Simulation summary

Task: estimate the DFT-PBEsol result for ordered Hf0.25Zr0.75O2 (space group I-42m).
Answer: theoretical minimum vertical band gap 4.127 eV

Q: What does DFT-r2SCAN give for AuIn (space group P4/mmm)?
A: The E_form is -0.1 eV/atom.
Experimentally, AuIn (phase not stated) has a formation enthalpy of -10.8 kcal/mol (298.15 K).

Task: estimate the DFT-PBEsol result for Zn3HgTe4 (space group P-43m) (P-42m order).
Answer: lattice parameter a 6.180 Å, ρ_calc 6.383 g cm⁻³ and mean distance to the closest neighbouring atom 2.659 Å

Task: estimate the PET-OMat-S (machine-learned potential) result for Cu3AsS4 (space group Pmn21) (+1% biaxial strain in the (001) plane).
Answer: strain-induced change in total energy 1.799 meV atom⁻¹ and average of the two in-plane principal stresses (tension taken as positive) 1.538 GPa

Task: estimate the DFT (LDA) result for AlGaInP3 (space group Cm) (remark: doubtful: it includes the strain energy of another functional's geometry).
Answer: E_form -0.4 eV/atom

Q: What does DFT-PBE give for ordered KTa0.5Nb0.5S3 (space group P4/mmm) (remark: doubtful: it includes the strain energy of another functional's geometry)?
A: The E_form is -1.0 eV/atom.

Q: What does DFT-r2SCAN give for magnesium monosulfide (space group P6_3mc)?
A: The theoretical minimum vertical band gap is 4.141 eV.

Task: estimate the DFT-r2SCAN result for omega-phase zirconium.
Answer: volume per atom 23 Å³/atom
As measured, Zr (Im-3m) has a volume of 23.72 Å³/atom (diffraction).

Q: What does PET-OMat-S+D3(BJ) (machine-learned potential) give for ordered In0.25Ga0.75Se0.75S0.25 (space group P3m1)?
A: The bulk modulus B is 32 GPa.

Task: estimate the DFT-PBE result for Al2LuO6Sc (space group P-3m1).
Answer: volume per atom 11 Å³/atom

Q: What does SCAN give for CsCl-type AlIr?
A: The volume per atom is 13 Å³/atom.

Q: What does PET-MAD-S 1.6 (machine-learned potential) give for BiCuF6K2 (space group P4/mmm) (remark: without LO-TO splitting)?
A: The highest phonon wavenumber at q = 0 (without LO–TO splitting) is 367 cm-1.

Task: estimate the PET-OMat-S (machine-learned potential) result for ordered Cd0.5Hg0.25Zn0.25Se (space group Cm).
Answer: lowest zone-centre optic mode frequency (negative when imaginary) -66.15 cm-1

Q: What does MACE-MPA-0 (machine-learned potential) give for chalcopyrite-type zinc tin antimonide (at 4 GPa) (remark: without LO-TO splitting)?
A: The highest phonon wavenumber at q = 0 (without LO–TO splitting) is 221 cm-1.

Q: What does DFT-PBEsol give for bismuth arsenide (space group R3m)?
A: The lowest zone-centre optic mode frequency (negative when imaginary) is 91.46 cm-1.

Q: What does PET-MAD-S 1.6 (machine-learned potential) give for gamma-GaSe (space group R3m) (remark: doubtful: it includes the strain energy of another functional's geometry)?
A: The E_form is -0.7 eV/atom.
As measured, GaSe (phase not stated) has a formation enthalpy of -161.2 kJ/mol.

Task: estimate the TPSS result for ThInTe (space group P4/nmm) (on the lattice of ThBiTe).
Answer: density of electronic states g(E) within roughly 0.2 eV on either side of the Fermi level 0.603 states/eV per atom

Q: What does DFT-r2SCAN give for CsF6GeRb (space group P3m1)?
A: The theoretical energy band gap is 6.7 eV.

Task: estimate the DFT-PBEsol result for Al2BaHfO6 (space group Imm2).
Answer: E_form -3.1 eV/atom

Q: What does DFT-PBE give for NaBiO2 (space group R-3m)?
A: The direction-averaged hole mass mh (harmonic mean) is 2.700 m_e.

Q: What does PET-OMat-S (machine-learned potential) give for La2NiO4 (space group Fmmm) (biaxial ε∥ = +2.4%, (110) plane)?
A: The strain-induced change in total energy is 10.79 meV atom⁻¹ and the average of the two in-plane principal stresses (tension taken as positive) is 5.082 GPa.

Task: estimate the DFT-r2SCAN result for CaBaHf2O6 (space group Amm2) (on the lattice of CaPbHf2O6).
Answer: average electron effective mass 0.58 m_e

Q: What does DFT-PBEsol give for tin monocarbide (space group Fm-3m)?
A: The volume per atom is 13 Å³/atom.

Task: estimate the PET-OMat-S (machine-learned potential) result for manganese tetraphosphide (space group I4/mmm) (optimized from an Immm cell) (remark: not the ground state).
Answer: E_form 0.2 eV/atom

Task: estimate the PBE+D3(BJ) result for Mo3Se3Te5Zr (space group Pm) (biaxial ε∥ = +1.5%, (001) plane).
Answer: lattice parameter a 6.486 Å, unit-cell parameter b 3.412 Å, c 12.79 Å, ρ_calc 7.390 g cm⁻³, mean distance to the closest neighbouring atom 2.650 Å and minimum distance from Mo to its nearest neighbors 2.517 Å

Q: What does PBE+U give for AgCoCuO2 (space group Pnma)?
A: The lattice parameter a is 8.155 Å, the unit-cell parameter b is 3.018 Å and the c is 10.46 Å.

Task: estimate the BLYP result for M'-YTaO4 (space group P2/c) (at 7.5 GPa).
Answer: volume per atom 12 Å³/atom
In the lab, YTaO4 (P2/c) at ambient pressure shows a volume of 12.22 Å³/atom (diffraction).

Q: What does WC give for a sheet of Bi6SSe4Te4 (remark: doubtful)?
A: The CBM depth below vacuum is 5.0 eV.

Q: What does vdW-DF-cx give for CoFeMn (space group P3m1) (uniaxial [11-20] strain of +2.4%, laterally clamped) (remark: doubtful)?
A: The net magnetization is 0.1 Bohr magnetons per atom.

Task: estimate the DFT-PBEsol result for InKP2S7 (space group C2).
Answer: volume per atom 25 Å³/atom
When it is measured, the volume is 24.74 Å³/atom (diffraction).

Task: estimate the DFT-PBE result for lead zirconium oxide (space group P4mm).
Answer: lattice parameter a 4.164 Å, c 4.319 Å, ρ_calc 7.683 g cm⁻³, mean distance to the closest neighbouring atom 2.150 Å, minimum distance from Pb to its nearest neighbors 2.576 Å and distance from lead to the furthest atom in its first coordination sphere 2.576 Å
In experiments on PbZrO3 (Pbam), the density is 8.3 g/cm³.

Q: What does DFT (LDA) give for rock-salt VC (space group Fm-3m) (at 10 GPa) (remark: without LO-TO splitting)?
A: The highest phonon wavenumber at q = 0 (without LO–TO splitting) is 608 cm-1.